formula, symmetry, system, experiment, method, bulk modulus B0 [GPa]
cubic Mo5MgTe8, F-43m, -, -, MACE-MPA-0 (machine-learned potential), 78
rhombohedral InZnPTe, R3m, -, -, BLYP, 42
rhombohedral Al6Si5, R-3c, -, -, PBEsol, 81
AgInSiSe4, I-4, -, -, PBEsol, 35
trigonal ZrCuN2, P3m1, -, -, HSE06, 185
monoclinic Al5CuNi2, P2, -, -, SevenNet-l3i5 (machine-learned potential), 136
rhombohedral Mn3ReHf2, R-3m, -, -, PBEsol, 217
rhombohedral PdLi2Br6, R-3, -, -, BEEF-vdW, 13
MnPbSb2O8, Cmmm, on the lattice of MnSnSb2O8, -, r2SCAN, 207
cubic Laves phase lanthanum dialuminide, Fd-3m, -, bulk modulus = 69 GPa, PBEsol, 72
tetragonal Al5Ni4Ta, P4/mmm, -, -, PBEsol, 172
rhombohedral Nb2Ti2C3, R-3m, -, -, PET-OMat-S (machine-learned potential), 209
orthorhombic ordered In0.4Ga0.6As0.4P0.6, Imm2, -, -, SevenNet-0 (machine-learned potential), 61
Rh2Cu3, R-3m, -, -, PET-OMat-S (machine-learned potential), 176
cubic GaCu2Ti, Fm-3m, -, -, PET-OMat-S (machine-learned potential), 131
orthorhombic Rh5Mn, Cmmm, -, -, MACE-MPA-0 (machine-learned potential), 236
orthorhombic Al6CuRh5, Cmmm, -, -, SevenNet-l3i5 (machine-learned potential), 188
tetragonal W4Nb, I4/m, -, -, PBEsol, 293
MgSc2Te4, R-3m, -, -, rev-vdW-DF2, 33
rhombohedral ScRbSSe, R3m, -, -, PBEsol, 48
trigonal Bi2CF2, P-3m1, -, -, vdW-DF-cx, 75
tetragonal Ga2Ir3V, P4/mmm, at p = 5 GPa, -, PBEsol, 284
orthorhombic GaHg2CsTe4, I222, -, -, PBEsol, 14
orthorhombic PdTl2F3Br, Amm2, -, -, SevenNet-l3i5 (machine-learned potential), 12
tetragonal Au3Pt2, I4/mmm, -, -, r2SCAN, 195
orthorhombic NiLi2Sr, Cmcm, at the lattice parameters of SrLi2Pd, -, PET-OMat-S (machine-learned potential), 19
monoclinic Al9NbTi2, C2/m, -, -, PET-MAD-S 1.6 (machine-learned potential), 106
hexagonal Ir7V, P-6m2, -, -, SevenNet-l3i5 (machine-learned potential), 313
cubic AlWBa2O6, Fm-3m, -, -, PBEsol, 181
tetragonal SnPd2Pt, P4/mmm, -, -, PET-MAD-S 1.6 (machine-learned potential), 146
antiperovskite Sr3SnO, Pm-3m, -, -, vdW-DF2, 43
monoclinic SrN6, P21/m, -, SrN6 (Fddd): bulk modulus = 49.1 GPa, PET-OMat-S (machine-learned potential), 37